- GaPO₄ (space group I4̄): PET-MAD-S 1.6 (machine-learned potential) V/N 14.8 Å³/atom [observed: GaPO4 (P3121): volume = 12.60 Å³/atom (173 K, diffraction)]
- Nb₆InPb (space group Pm3̄): PBEsol V/N 18.4 Å³/atom
- GaAlAs2 (space group P3m1): LDA V/N 22.3 Å³/atom
- Ge₆S₅Se (space group P2/m): r2SCAN V/N 20.0 Å³/atom
- TiSnS4 (space group Imma): MACE-MPA-0 (machine-learned potential) V/N 22.2 Å³/atom
- L10 FePt (space group P4/mmm), +1.5% biaxial strain in the (001) plane: SCAN V/N 13.7 Å³/atom [observed: unstrained FePt (P4/mmm): volume = 13.70 Å³/atom (diffraction)]
- Ba₂ZrTiO₆ (space group Pmm2), uniaxial strain ∥ [100]: +0.8%: rigid-ion Morse (force field) (remark: doubtful) V/N 13.9 Å³/atom
- ZnGe₂SnO₅ (space group P3m1): rev-vdW-DF2 V/N 14.9 Å³/atom
- ordered Sn₀.₃₇₅Si₀.₁₂₅Ge₀.₅ (space group P4̄3m): PBE V/N 27.7 Å³/atom
- BiVSe₄ (space group Cmcm): PBE V/N 33.3 Å³/atom
- HfMnZn (space group Ama2): r2SCAN (remark: doubtful) V/N 16.5 Å³/atom
- InAl2P3 (space group Cmc21): GFN1-xTB (tight binding) V/N 23.0 Å³/atom
- α-quartz SiO₂, under 8 GPa: PET-MAD-S 1.6 (machine-learned potential) V/N 10.9 Å³/atom [observed: SiO2 (P3221) at ambient pressure: volume = 12.57 Å³/atom (diffraction)]
- Na₂H₂SbI (space group Pm): PBE V/N 23.9 Å³/atom
- HfSn₂GeO₈ (space group Cmm2), uniaxial strain ∥ [100]: -3%: LDA V/N 11.1 Å³/atom
- Gd₂FeGa₇ (space group P4mm): PBE+U V/N 19.2 Å³/atom
- BaCaHf2O6 (space group P4/mmm), at 5 GPa: revPBE V/N 14.2 Å³/atom
- Be₃InPBi₂ (space group P6̄m2): PBE V/N 22.2 Å³/atom
- TiRuIrAl (space group P4mm), uniaxial strain ∥ [001]: -1.5%: PET-MAD-S 1.6 (machine-learned potential) V/N 13.9 Å³/atom
- PbZnBiCl (space group P6̄m2), +2% equibiaxial strain in (0001): rev-vdW-DF2 V/N 28.7 Å³/atom
- In₃NPAs (space group Cm), uniaxial strain ∥ [001]: +1.6%: TPSS V/N 23.2 Å³/atom
- Rb₃PBr₆ (space group Fm3̄m): SevenNet-0 (machine-learned potential) V/N 39.3 Å³/atom
- HfGeN2 (space group P4/nmm): PBE V/N 13.5 Å³/atom
- BaSnHf₂O₆ (space group P4/mmm): PBE+U V/N 14.5 Å³/atom
- ordered Si₀.₅Ge₀.₅ (space group P6̄m2), uniaxial strain ∥ [112̄0]: +1.6%: GFN1-xTB (tight binding) V/N 23.2 Å³/atom
- B2 CoFe (space group Pm3̄m): r2SCAN+rVV10 V/N 11.3 Å³/atom [observed: volume = 11.66 Å³/atom (diffraction)]
- VAsBr (space group Cmmm): PBEsol V/N 20.7 Å³/atom
- TaWMoP₃ (space group P3m1), uniaxial strain ∥ [0001]: +4.5%: LDA V/N 14.5 Å³/atom
- CsRbCd₂F₆ (space group Fm3̄m), uniaxial strain ∥ [111]: -1%: PBE V/N 18.6 Å³/atom
- HfGe2TaO8 (space group C222): PBE V/N 12.9 Å³/atom
- Th2Co17 (space group R-3m): CHGNet 0.3.0 (machine-learned potential) V/N 12.9 Å³/atom
- LaScAlN3 (space group P3m1): PET-MAD-S 1.6 (machine-learned potential) V/N 12.3 Å³/atom